crystal & symmetry & system & method & remark & computed bandgap [eV] & experiment \\
\hline
ferroelectric LN & - & (0001) biaxial strain, ε = +1.5% & hybrid DFT (HSE06) & - & 4.85 & unstrained LiNbO3 (trigonal, R3c): band gap 4.2 eV (single crystal) \\
zinc-blende gallium(III) arsenide & - & - & hybrid DFT (HSE06) & - & 1.03 & band gap 1.43 eV (bulk) \\
rutile TiO2 & P42/mnm & -1.2% uniaxial strain along [001] & DFT (PBE) & - & 1.86 & unstrained TiO2 (rutile, P42/mnm): band gap 3.01 eV \\
Mo$_2$NbTaP$_4$ & #38 & (001) biaxial strain, ε = -1.5% & DFT (r2SCAN) & - & 0.00 & - \\
Nb$_2$CSi & #59 & - & LAK & - & 0.00 & - \\
wurtzite gallium(III) nitride & - & (0001) biaxial strain, ε = +0.75% & GW (G₀W₀@PBE) & - & 2.83 & unstrained GaN (2H, P63mc): band gap 3.4 eV \\
PbZn$_2$Cd$_2$GeO$_8$ & #25 & applied [100]–[010] shear of +1.5% & PBE+D3 & doubtful: the gap is so narrow that the bands may be crossed or inverted & 0.07 & - \\
YTaO4 & I41md & - & DFT (PBEsol) & - & 3.25 & YTaO4 (phase not stated): optical gap 5.0 eV (luminescence excitation spectrum) \\
Al$_4$PAs$_2$Sb & #25 & ε_[100] = +1.6%, uniaxial & PBE+D4 & - & 0.80 & - \\
WS$_2$ (tungsten disulphide) & #194 & - & PBE0@PBE & - & 2.00 & band gap 1.4 eV (2H, bulk, indirect) \\
ordered In$_{0.25}$Sc$_{0.75}$N & #187 & - & GW (G₀W₀@PBE) & - & 1.99 & - \\
ordered Sc$_{0.5}$In$_{0.5}$N & #156 & - & DFT (PBE) & - & 1.52 & - \\
GaAl3N4 & P-43m & +5.4% shear strain between [001] and [110] & GW (G₀W₀@PBEsol) & - & 4.51 & GaAl3N4 (alloy, P63mc): band gap 5.2 eV (film, doped, 295 K, photoluminescence) \\
GaInK$_2$Se$_4$ & #121 & - & mBJ & - & 2.91 & - \\
WHfO$_4$ & #7 & (001) biaxial strain, ε = +1% & DFT (LDA) & - & 0.00 & - \\
SrAg$_4$AsBi & #160 & lattice fixed to that of SrAg$_4$SbBi & SCAN & - & 0.00 & - \\
AgZn2GaS4 & Pmn21 & on the lattice of AgCd2GaS4 & HSE06@PBE & - & 2.28 & - \\
ordered MoS$_{0.5}$Se$_{1.5}$ & - & two-dimensional (2D) nanosheet, +1.5% in-plane biaxial strain & HSE06@PBE & - & 2.01 & - \\
β-trisilicon tetranitride & #176 & initial space group P63/m & HSE06@PBE & - & 5.79 & Si3N4 (amorphous): band gap 5.0 eV (stoichiometric) \\
wurtzite CdTe & P63mc & +1.5% uniaxial strain along [1-100] & r²SCAN0 & - & 2.57 & CdTe (P63mc): band gap 1.47 eV (film, UV-Vis absorption) \\
PtHfSi & #216 & - & GW (G₀W₀@PBE) & - & 1.62 & - \\
vacancy-ordered double perovskite cesium hexachlorostannate(IV) & #225 & (001) biaxial strain, ε = -1% & PBE0@PBE & - & 4.68 & unstrained Cs2SnCl6 (cubic vacancy-ordered double perovskite, Fm-3m): optical gap 3.97 eV (powder, UV-visible reflectance/absorption) \\
CrWVN$_3$ & #156 & - & DFT (r2SCAN) & - & 0.00 & - \\
Ti$_2$SnBa$_3$O$_9$ & #123 & - & DFT (PBE) & - & 1.78 & - \\
ScPb$_2$Te$_3$F & #107 & at a pressure of 3 GPa & hybrid DFT (HSE06) & - & 0.97 & - \\
In2GaAlO6 & R3 & (0001)-plane biaxial strain: -1.6% & PBE0@PBE & - & 4.30 & - \\
ordered Bi$_2$Se$_{1.5}$Te$_{1.5}$ & #5 & - & WC & - & 0.31 & - \\
ordered WS$_{0.25}$Te$_{1.75}$ & #8 & - & rev-vdW-DF2 & - & 0.65 & - \\
Mg3Pb5S7Se & R3m & +1.6% biaxial strain in the (0001) plane, other dimensions held & DFT (r2SCAN) & - & 0.53 & - \\
ordered Sn$_{0.2}$Si$_{0.8}$C & #119 & - & HSEsol & - & 1.91 & - \\
MoSSe & #156 & - & HSE06@PBE & - & 0.91 & MoSSe (P3m1): optical gap 1.78 eV (film, 1 layer, 0 K, photoluminescence of the neutral exciton) \\
PbTe & Fm-3m & - & GW (G₀W₀@PBE) & - & 1.00 & band gap 0.31 eV (rock salt, 300 K) \\